Compound & Space group & Case & Method & Result & experimental value \\
\hline
MgSb₂O₆ & P3̄1m & - & DFT (r2SCAN) & total magnetic moment per atom 0.00 μ_B/atom & - \\
copper gallium telluride CuGa₅Te₈ & P4̄2m & - & r2SCAN+rVV10 & E_form -0.36 eV/atom & - \\
yttrium copper mercury phosphide YCu₂HgP₂ & P3̄m1 & (0001) slab & DFT (r2SCAN) & surface formation energy 0.16 J/m² & - \\
Pt₃Zn intermetallic & P2/m & - & DFT (PBEsol) & total magnetic moment per atom 0.00 μ_B/atom & - \\
Th₂N₂Te & I4/mmm & - & DFT (r2SCAN) & crystallographic density Dx 9.28 g/cm3; cohesive energy Ec 6.83 eV/atom & density = 9.44 g/cm³ (U2N2Sb type, X-ray density, X-ray diffraction) \\
cesium lithium aluminum chloride Cs₂LiAlCl₆ & Fm3̄m & - & r2SCAN+rVV10 & average volume per atom 24.9 A^3/atom & - \\
delafossite-type TaCuN₂ & - & - & r2SCAN+rVV10 & average volume per atom 12.3 A^3/atom & volume = 12.38 Å³/atom (293 K, diffraction) \\
crystal of Cu₂O grown at anion share 0 and a temperature of 900 °C, with nitrogen doping of 10^15.1 per cm³ & - & - & r2SCAN & log10 of the hole concentration in cm⁻³ 20.28 & - \\